LDA+U gives FeSO4F (C2/c) (remark: not the ground state) a highest spin magnetic moment among all atomic sites of 4.198 μB. Experiment gives it an ordered moment of 4.32 μB (for Fe, 2 K, neutron powder diffraction).

HSE06 gives SrCaZnP2 (strontium calcium zinc phosphide) (Cmc21, no. 36) a mean atomic volume of 23.5 A^3/atom.

HSE06 predicts that the (001) surface of BaHfSe3 (Cmcm) (7.8 Å film) has a VBM depth below vacuum of 4.93 eV.

HSE12s predicts that the (100) surface of YZrGe (I4/mmm) (8.2 Å film) (remark: doubtful: it includes the strain energy of another functional's geometry) has an E_surf of 1.53 J/m2.

HISS predicts that the (100) layered antiperovskite Na4OI2 surface (4.6 Å slab) has a calculated E_gap of 3.91 eV.

HSE06 gives HgMnCu4Ge2Te8 (Amm2, no. 38) a highest spin magnetic moment among all atomic sites of 4.474 μB.

r²SCAN+D3(BJ) predicts that Bi substituting for P in black P (Cmce) (1 in 24) has an a-axis length of 3.331 Å, a unit-cell parameter b of 10.78 Å, a lattice parameter c of 4.502 Å, an average of the 3 shortest interatomic distances from the doping site of 2.642 Å and a volumetric strain based on volume per atom of 4.293 %.

optPBE-vdW gives a neutral S vacancy (next to 2 Sb and 1 Y) in K2YSbS4 (P2/m) (32-atom cell, from the pure elements) (remark: doubtful: it includes the strain energy of another functional's geometry) a defect formation energy of 2.87 eV.

PBEsol gives the (10-10) face of Ta-Mo-Fe compound TaMoFe4 (P-3m1, no. 164) (4.0 Å slab) a magnetization M of 1.07 Bohr magnetons per atom.

PBEsol+D3(BJ) gives ordered MgGe0.5Si0.5N2 (Pmn21, no. 31) (remark: doubtful: it includes the strain energy of another functional's geometry) an E_form of -1.14 eV per atom.

r²SCAN predicts that a neutral vacancy on the germanium sublattice (next to 4 Ni and 4 Pt) in Pt3Ni3Ge4 (platinum nickel germanide) (Amm2, no. 38) (simulation box of 30 atoms) has an average displacement of first-nearest-neighbor atoms away from the defect site of 0.003 Å and a greatest distance moved by any host atom of 0.124 Å.

PET-OMat-S (machine-learned potential) predicts that the (110) face of Ni-Cu compound Ni8Cu (I4/mmm, no. 139) (5.2 Å slab) has an E_surf of 2.48 J/m2.

r²SCAN gives Ga substituting for Sn (7-fold site) in Co3Sn7 (Im-3m) (1 in 28) an a-axis length of 9.134 Å, an average of the 7 shortest interatomic distances from the doping site of 2.744 Å and a volumetric strain based on volume per atom of -1.070 %.

r²SCAN predicts that Ti substituting for Sc in ScRhGe (Pnma) (1 in 8) has an a-axis length of 6.505 Å, a unit-cell parameter b of 4.089 Å, a lattice parameter c of 7.412 Å, an average of the 16 shortest interatomic distances from the doping site of 3.075 Å and a volumetric strain based on volume per atom of -1.245 %.

vdW-DF-C09 predicts that the (100) face of Ca-Hf-Ir compound CaHfIr (P4/nmm, no. 129) (6.7 Å slab) has a work function φ of 2.90 eV.

HSE06 gives SrAuAs (I41md) (remark: doubtful: it includes the strain energy of another functional's geometry) an E_form of -0.95 eV per atom.

LDA gives the (100) face of U-Pt-In compound U2Pt2In (P42/mnm, no. 136) (14.8 Å slab) a magnetization M of 0.47 Bohr magnetons per atom.

SevenNet-l3i5+D3(BJ) (machine-learned potential) predicts that ordered In0.75Al0.125Ga0.125Sb (Amm2, no. 38) has a Hill shear modulus of 13.10 GPa, a Young's modulus (Voigt–Reuss–Hill average) of 35.73 GPa, a highest zone-center phonon frequency of the computed cell of 291.5 1/cm, an energy of mixing ΔE_mix (reference states: In3GaSb4 and In3AlSb4, both in space group I-42m) of -0.202 meV atom⁻¹, a Hill-averaged Poisson ratio of 0.363 and a Vickers hardness HV from an empirical formula of 1.979 GPa.

r²SCAN gives Zr2IrNi3Si4 (zirconium iridium nickel silicide) (P-4m2, no. 115) an a-axis length of 3.846 Å and a lattice parameter c of 9.432 Å.

PBEsol predicts that the (110) face of AuAlS2 (gold aluminum sulfide) (P2/c, no. 13) (9.4 Å slab) has a VBM depth below vacuum of 5.78 eV.

optB88-vdW gives titanium at the gold position in A15 AuTa3 (Pm-3n, no. 223) (1 in every 8 substituted) (remark: doubtful: it includes the strain energy of another functional's geometry) an energy of substitution of -0.45 eV.

HSE06 predicts that a neutral vacancy on the indium sublattice (7-fold site) in Rh-In compound Rh3In4 (R-3m, no. 166) (28-atom supercell, Rh-rich conditions) (remark: doubtful: it includes the strain energy of another functional's geometry) has a defect formation energy of 2.05 eV.

PBEsol gives TiNbVIr (F-43m) an elastic stiffness constant C44 of 83.88 GPa, a Hill-averaged Poisson ratio of 0.313, a longitudinal wave velocity of the polycrystalline aggregate of 5.707 km/s, a polycrystalline transverse sound velocity of 2.979 km/s and a θD from elastic constants of 405.8 K.

PBEsol predicts that a neutral vacancy on the vanadium sublattice in AgVF6 (silver vanadium fluoride) (C2/m, no. 12) (vs. pure elements, 32 atoms/cell) has a defect formation energy of 15.32 eV.

HSE03 gives the (100) face of YbFe4Ge2 (ytterbium iron germanide) (P42/mnm, no. 136) (10.6 Å slab) a magnetization M of 1.52 Bohr magnetons per atom.

r²SCAN+SOC predicts that a neutral vacancy on the palladium sublattice in SrPdTe (strontium palladium telluride) (P63/mmc, no. 194) (vs. pure elements, 24 atoms/cell) (remark: doubtful: it includes the strain energy of another functional's geometry) has a defect formation energy of -0.02 eV.

SOGGA gives sulfur at the arsenic position (next to 3 Au and 6 Ca) in CaAuAs (calcium gold arsenide) (P31m, no. 157) (1 in every 9 substituted) an energy of substitution of -0.36 eV.

PBEsol predicts that AlIn5N3As3 (P31m, no. 157) has an E_form of 0.02 eV per atom.

MS2 predicts that SnPbSTe (Pmm2, no. 25) has a calculated E_gap of 0.00 eV.

PET-OMat-S+D3(BJ) (machine-learned potential) gives a sheet of GaGeSe (R-3m) (2 layers) a cleavage energy Ecl of 0.29 J/m2.

SevenNet-0 (machine-learned potential) predicts that the (001) face of AgCuF3 (silver copper fluoride) (Pnma, no. 62) (11.0 Å slab) has an E_surf of 0.22 J/m2.

MS-PBEl gives the (110) surface of HfRuCoAl (F-43m) (8.6 Å film) (remark: doubtful: it includes the strain energy of another functional's geometry) an E_surf of 2.53 J/m2.